* ScYO3 [R32, No. 155]: HSE06 calculated band gap 6.2 eV; vs expt.: ScYO3 (phase not stated): band gap 5.8 eV (film, co-sputtered on Ge)
* Ga3PAs2 [P3m1]: PET-OMat-S (machine-learned potential) volume 23 Å3/atom
* Al3Ga2As4P [R3m, No. 160]: GFN1-xTB (tight binding) (remark: without LO-TO splitting) highest phonon wavenumber at q = 0 (without LO–TO splitting) 407 cm⁻¹
* Si-III, -1% (001) biaxial strain: PBE volume 18 Å3/atom; vs expt.: unstrained Si (Ia-3): volume 18.26 Å³/atom (diffraction)
* W2N [P-31m, No. 162]: r2SCAN (remark: doubtful) mean density of states in a window of roughly ±0.2 eV centred on EF 0.500 states/eV per atom
* Cu3PSb [Pmm2, No. 25]: PBEsol mean density of states in a window of roughly ±0.2 eV centred on EF 0.345 states/eV per atom
* NbTaV2O8 [Pm, No. 6], non-spin-polarized: PBE (remark: doubtful: it includes the strain energy of another functional's geometry) energy relative to the solution obtained from ferromagnetic initial spins 369.4 meV per V atom
* GeH2 [P43212], +3.38% shear strain between [100] and [001]: rev-vdW-DF2 mean nearest-neighbor separation 1.667 Å, shortest H–neighbor distance in the first coordination shell 1.665 Å, maximum first-shell H–neighbour separation r_max 1.671 Å
* rocksalt CaS: r2SCAN melting point 2679 K; vs expt.: melting point 2524 °C (cubic)
* InYF6 [P4/mmm, No. 123], +1.5% (110) biaxial strain: PBEsol average electron effective mass 0.57 mₑ
* VHf2C3 [P2/m, No. 10]: PBE enthalpy of formation -0.7 eV atom⁻¹
* InBNSb [P3m1, No. 156], -1.2% (0001) biaxial strain: PET-MAD-S 1.6 (machine-learned potential) lowest ω_opt(Γ) (< 0 if imaginary) 74.75 cm⁻¹
* ordered RuGe0.25Si0.75 [R3, No. 146]: PET-OMat-S (machine-learned potential) enthalpy of formation -0.5 eV atom⁻¹
* AgLiGeS3 [P21, No. 4]: revPBE+D3(BJ) calculated band gap 1.7 eV
* PtCoFe [I4mm, No. 107]: MACE-MPA-0 (machine-learned potential) B0 197 GPa
* TaVSe4 [P-6m2, No. 187], -1% (0001) biaxial strain: PBE+D3(BJ) volume 20 Å3/atom
* Co3Ti3Ge2Si [P-6, No. 174], under 12 GPa: PBEsol volumetric change -5.369 %
* NbNaO3 [R3m, No. 160], +1.6% (0001) biaxial strain: r2SCAN total energy per atom referenced to zero strain 5.224 meV per atom, average in-plane stress (σxx + σyy)/2 (tensile > 0) 4.294 GPa
* ordered W0.25Mo0.75Se2 [P-6m2, No. 187]: GFN1-xTB (tight binding) (remark: doubtful: it relaxed to a cell whose proportions differ from the given one's by over 8%) volume 20 Å3/atom
* GaAlSc4N6 [C2/m, No. 12]: LDA (VWN) calculated band gap 0.6 eV
* ordered InTe0.5Se0.5 [R3m, No. 160]: r2SCAN+D3(BJ) calculated band gap 0.6 eV
* W2MoO9 [P4/mmm]: MACE-MPA-0 (machine-learned potential) lowest ω_opt(Γ) (< 0 if imaginary) -222.9 cm⁻¹
* ordered Ge0.5Si0.5O2 [Cmmm, No. 65], +2% (001) biaxial strain: PBE+D3(BJ) lowest ω_opt(Γ) (< 0 if imaginary) 170.7 cm⁻¹
* IrRu [P-6m2, No. 187], +0.5% (10-10) biaxial strain: PET-OMat-S (machine-learned potential) volume 14 Å3/atom
* SnZrS4 [P-4m2, No. 115]: PBEsol (remark: doubtful) mean density of states in a window of roughly ±0.2 eV centred on EF 0.112 states/eV per atom
* Ru2Pt2GeSi3 [Pm, No. 6], -1.5% (001) biaxial strain: r2SCAN volume 14 Å3/atom
* Ni2AgIn [P-6m2]: MACE-MPA-0 (machine-learned potential) elastic tensor component C44 30.48 GPa, Poisson's ratio (Voigt–Reuss–Hill average) 0.353, longitudinal wave velocity of the polycrystalline aggregate 4.015 km s⁻¹, transverse elastic wave velocity in the polycrystal 1.913 km s⁻¹, Debye temperature ΘD from the average sound velocity 250.8 K
* Hf2ZrSSe5 [P3m1, No. 156], [0001] axis strained uniaxially by -0.5%: HSE06@PBE calculated band gap 1.2 eV
* berlinite AlPO4 [P3221, No. 154]: SevenNet-l3i5 (machine-learned potential) volume 14 Å3/atom; vs expt.: volume 12.88 Å³/atom (298 K, diffraction)
* GaZn4Ni5 [P4/m, No. 83]: PET-OMat-S (machine-learned potential) lowest ω_opt(Γ) (< 0 if imaginary) 77.91 cm⁻¹
* Sn2CaBaO6 [P4mm, No. 99]: vdW-DF-cx calculated band gap 0.6 eV
* GaIn5Se6, isolated sheet, strained -0.75% along both in-plane axes: r2SCAN calculated band gap 2.0 eV